Computed values

PET-OMat-S (machine-learned potential) gives BaPbZr2O6 [Pmm2] (-0.5% uniaxial strain along [001]) an average volume per atom of 15.0 Å^3/atom. DFT-PBEsol gives TiTaC2 [C2/m] (+2.25% uniaxial strain along [001]) an average volume per atom of 10.6 Å^3/atom. DFT-PBEsol predicts that Li2TaNbO6 [Amm2] (+0.75% biaxial strain in the (100) plane) has an average volume per atom of 14.1 Å^3/atom. PET-OMat-S (machine-learned potential) gives K4ZnP2 [C2221] an average volume per atom of 32.3 Å^3/atom. As measured, K4ZnP2 (R-3m) has a volume of 34.53 Å³/atom (diffraction). DFT-PBEsol gives PdNiSi2 [P21/m] (-1.5% biaxial strain in the (001) plane) an average volume per atom of 13.0 Å^3/atom. SevenNet-l3i5 (machine-learned potential) predicts that PdPtCo2O4 [C2/m] (+1% biaxial strain in the (010) plane) has an average volume per atom of 10.9 Å^3/atom. PBE+U gives CoCrNiO4 [Imma] an average volume per atom of 10.2 Å^3/atom. DFT-PBEsol gives BaTiIr6Si4 [P6/mmm] an average volume per atom of 16.2 Å^3/atom. DFT (r2SCAN) gives WTaCN [Pm] (+4.5% biaxial strain in the (001) plane) an average volume per atom of 11.4 Å^3/atom. DFT (LDA) predicts that AlB3P4 [P-43m] (+4.5% uniaxial strain along [111]) has an average volume per atom of 13.8 Å^3/atom. DFT (r2SCAN) gives Pt6GaAs [P4/mmm] an average volume per atom of 15.3 Å^3/atom. DFT-PBE gives LaMn2Si2 [I4/mmm] an average volume per atom of 17.1 Å^3/atom. In experiments on it, the volume is 18.03 Å³/atom (diffraction).